WC gives Zr₃Mo₃N₄ (R32) a density of states N(E) averaged over approximately EF ± 0.2 eV of 0.530 states/eV per atom. PET-OMat-S (machine-learned potential) predicts that LiYPdGe (F-43m) (remark: without LO-TO splitting) has a highest phonon wavenumber at q = 0 (without LO–TO splitting) of 333 cm^-1. r2SCAN+SOC gives CaZnAgIn (F-43m) a formation energy per atom of -0.29 eV/atom. DFT (r2SCAN) predicts that Pt4Sb (I4/m) (remark: without LO-TO splitting) has a highest phonon wavenumber at q = 0 (without LO–TO splitting) of 158 cm^-1. PET-OMat-S (machine-learned potential) gives MgTlBiCl₆ (P312) a bulk modulus K of 16 GPa. hybrid DFT (HSE06) predicts that Li2CaI4 (C2/m) has a lowest optical phonon frequency at Γ (imaginary shown as negative) of 29.42 cm^-1. hybrid DFT (HSE06) predicts that TiRu₆P₄ (P-6m2) (remark: doubtful: it includes the strain energy of another functional's geometry) has a formation energy per atom of -0.82 eV/atom. BLYP gives metacinnabar (mercury(II) sulfide) (-1% uniaxial strain parallel to [001]) (remark: without LO-TO splitting) a highest phonon wavenumber at q = 0 (without LO–TO splitting) of 136 cm^-1. Experiment gives HgS (F-43m) a highest zone-centre phonon of 177 cm⁻¹ (film, optical spectra).